Computed values

Crystal	Space group	System	Functional	Remark	Result	measured
Sr2Cu3O5	Cmmm	-	WC	-	electronic density of states near the Fermi level (within about 0.4 eV) 0.269 states/eV per atom	-
MgTi2Au3	P4/mmm	-	EAM (force field)	doubtful: it relaxed to a cell whose proportions differ from the given one's by over 8%	shear modulus (VRH average) 24.51 GPa; E<sub>VRH</sub> 67.91 GPa; C11 146.2 GPa; C12 58.84 GPa; C13 89.53 GPa; C33 123.4 GPa	-
HfZr<sub>2</sub>S<sub>2</sub>Se<sub>4</sub>	P3m1	under 1.5 GPa pressure	MACE-MPA-0+D3(BJ) (machine-learned potential)	-	average volume per atom 22.6 Å³/atom	-
Pb<sub>4</sub>HgSe<sub>2</sub>Te<sub>3</sub>	R3m	-	r²SCAN+rVV10	-	calculated lowest direct band-gap energy E<sub>dir</sub> 0.902 eV	-
Y<sub>3</sub>InO<sub>6</sub>	R3	-	DFT-r2SCAN	-	highest zone-center phonon frequency of the computed cell 590.2 cm-1; formation energy referenced to the R-3c phases of In<sub>2</sub>O<sub>3</sub> and Y<sub>2</sub>O<sub>3</sub> 15.57 meV per atom	-
dicobalt nitride (Co<sub>2</sub>N)	Pnnm	+2.4% equibiaxial strain in (001), other strain components zero	DFT-r2SCAN	without LO-TO splitting	highest optical phonon frequency at Γ 570 cm-1	-
Au3P2	P-4m2	-	HSEsol	-	average volume per atom 17.6 Å³/atom	-
SrAuPdSi<sub>2</sub>	I-4m2	-	DFT-HSE06	-	average volume per atom 19.1 Å³/atom	-
Rb3Cr3Se5S	Cm	-	DFT-HSE06	-	highest zone-center phonon frequency of the computed cell 295.8 cm-1; maximum spin magnetic moment on a single atom 3.156 μ_B; formation energy referenced to the R3m phases of RbCrSe<sub>2</sub> and RbCrS<sub>2</sub> 3.423 meV per atom	-
Au3Cu	Pm-3m	-	mBEEF	-	average volume per atom 15.7 Å³/atom	volume 17.07 Å³/atom (diffraction)
SO2	Aea2	at 2 GPa	PBE0-1/3	-	calculated band gap 5.67 eV	-
MgAuSb	F-43m	-	DFT-r2SCAN	-	bulk modulus 80 GPa	-
GaAlNP	Pmc21	at 9 GPa	PET-MAD-S 1.6 (machine-learned potential)	-	average volume per atom 14.2 Å³/atom	-
Al<sub>4</sub>SbBi<sub>3</sub>	P-43m	-	DFT (LDA)	-	average volume per atom 30.3 Å³/atom	-
Be<sub>3</sub>ZnS<sub>2</sub>Se<sub>2</sub>	R3m	-3% (0001) biaxial strain	HSE06+BSE	-	refractive index at λ = 589 nm from the Bethe–Salpeter equation 2.481	-
Ca3CdO4	Pm-3m	-	MACE-MPA-0 (machine-learned potential)	-	formation energy -2.63 eV per atom	-
Au<sub>3</sub>Ag<sub>2</sub>	I4/mmm	-	DFT-PBEsol	without LO-TO splitting	highest optical phonon frequency at Γ 160 cm-1	-
BaLaIn2	P4/mmm	-	DFT-PBEsol	-	C13 31.78 GPa; C33 52.68 GPa; C44 28.62 GPa; Poisson's ratio (Voigt–Reuss–Hill average) 0.286; longitudinal sound speed in the polycrystalline material 3.111 km s⁻¹; transverse elastic wave velocity in the polycrystal 1.704 km s⁻¹	-
Ta6Zn2AlIn3	I4mm	-	DFT-PBEsol	-	calculated band gap 0.00 eV	-
LaPdPb<sub>2</sub>Si	I4mm	-	DFT-HSE06	-	calculated band gap 0.00 eV	-
MgCd3Hg2Se2Te4	P1	-	DFT-PBEsol	doubtful: it relaxed to a cell whose proportions differ from the given one's by over 8%	average electron effective mass 0.04 m_0	-
Al4GeHfO10	Amm2	at 10 GPa	PBEsol0+SOC	-	average volume per atom 9.8 Å³/atom	-
Cr<sub>2</sub>CSn	P6<sub>3</sub>/mmc	fixed V<sub>2</sub>CSn cell	DFT-PBEsol	-	electronic density of states near the Fermi level (within about 0.2 eV) 0.801 states/eV per atom; spin polarisation of the electronic states near the Fermi level 14.50 %; maximum spin magnetic moment on a single atom 0.936 μ_B	-
ruthenium (Ru)	-	under uniaxial strain of -1.5% in the [0001] direction	DFT-HSE06	-	calculated band gap 0.00 eV	unstrained Ru (P63/mmc): band gap 0 eV (a metal, no gap)